Simulation summary

potassium lutetium sulfide in R-3m, (10-10) in-plane biaxial strain of +1.5% by r2SCAN meta-GGA -> cell length a 3.943 angstrom, unit cell dimension c 22.24 angstrom, density 4.577 g cm⁻³, mean NN distance 2.826 angstrom, shortest K nearest-neighbour distance 3.200 angstrom, longest center-to-vertex distance in the K coordination polyhedron 3.209 angstrom [lab value: unstrained KLuS2 (R-3m): a = 3.949 Å (X-ray diffraction)]
GeSi2O6 in C2/c, in the unit cell of SnSi2O6 by r2SCAN meta-GGA (remark: doubtful) -> harmonic average of the effective mass of holes over crystal directions 3.454 m_e
NiPtRu2Ge4 in Pm by MACE-MPA-0+D3(BJ) (machine-learned potential) (remark: without LO-TO splitting) -> ω_max(Γ) 264 1/cm
β-VLiAsO5, uniaxial strain ε = -0.75% along [100] by DFT (PBE) -> volume 12 A^3/atom [lab value: unstrained VLiAsO5 (Pnma): volume 11.39 Å³/atom (diffraction)]
yttrium chromite in R-3c by DFT-LDA (remark: not the ground state) -> density 6.028 g cm⁻³, mean NN distance 1.986 angstrom, cell length a 5.385 angstrom, unit cell dimension c 12.44 angstrom, ⟨d⟩ from the Cr site to its 6 NNs 1.934 angstrom [lab value: YCrO3 (perovskite, Pnma): density 5.746 g/cm³ (from unit-cell volume)]
AgLiF2 in R-3m, uniaxial strain ε = -1% along [1-100] by MACE-MPA-0 (machine-learned potential) -> volume 13 A^3/atom
TaHf5C4 in P-3m1 by DFT (PBEsol) -> calculated VBM–CBM gap 0.0 eV
Ta7ZrC8 in P2/m by DFT-LDA -> near-Fermi-level density of states (DOS, window half-width ≈ 0.4 eV) 0.319 states/eV per atom
AlNi2Hf2 in P4/mbm by DFT (PBE) -> volume 16 A^3/atom
silicon diselenide in I-42d by revPBE -> volume 29 A^3/atom [lab value: SiSe2 (Ibam): volume 28.25 Å³/atom (diffraction)]
CoPdCaSb2 in P-4m2 by DFT (PBE) -> density 6.724 g cm⁻³, mean NN distance 2.774 angstrom, cell length a 4.474 angstrom, unit cell dimension c 11.08 angstrom, ⟨d⟩ from the Sb site to its 5 NNs 2.658 angstrom
ZnCdSSe in P3m1, +3% (11-20) biaxial strain, out-of-plane dimension fixed by Stillinger-Weber (force field) -> energy relative to the unstrained structure 20.18 meV per atom, avg. in-plane stress (+ = tension) 4.266 GPa
NbTaC2 in P4/mmm by DFT (PBEsol) -> near-Fermi-level density of states (DOS, window half-width ≈ 0.2 eV) 0.330 states/eV per atom, mean Fermi speed 8.756 10⁵ m/s, Voigt–Reuss–Hill shear modulus 226.6 GPa, modulus of elasticity (Hill average) 554.3 GPa, stiffness matrix element C11 623.1 GPa, stiffness matrix element C12 243.3 GPa
AlY3N4 in R-3m, in the unit cell of Y3ScN4 by MACE-MPA-0 (machine-learned potential) (remark: without LO-TO splitting) -> ω_max(Γ) 543 1/cm
zinc-blende SiGe in F-43m by GFN1-xTB (tight binding) -> volume 23 A^3/atom
Ta2LiKSe6 in R3 by DFT (PBEsol) (remark: doubtful: the gap is so narrow that the bands may be inverted) -> harmonic average of the effective mass of holes over crystal directions 0.679 m_e
Ge2SiC in P-6m2 by rev-vdW-DF2 -> volume 21 A^3/atom
Mg3CaH8 in Immm, 4.5 GPa by PBE+D3(BJ) -> electron effective mass 0.59 m_e
MgCdHg2Se4 in Pmm2 by DFT (PBEsol) -> volume 28 A^3/atom
V3RuO8 in Cmmm by DFT (PBEsol) -> volume 10 A^3/atom
PbSnO2 in Cm by DFT-LDA (remark: doubtful: it includes the strain energy of another functional's geometry) -> formation energy -1.3 eV atom⁻¹
CuAu-ordered AlGaN2 in P-4m2 by HSE06@PBE -> calculated VBM–CBM gap 3.9 eV
AlGaCu2O4 in P-3m1 by DFT (PBEsol) -> electron effective mass 0.52 m_e
Sn2AuPd in P-3m1 by r2SCAN meta-GGA -> near-Fermi-level density of states (DOS, window half-width ≈ 0.2 eV) 0.324 states/eV per atom, mean Fermi speed 10.19 10⁵ m/s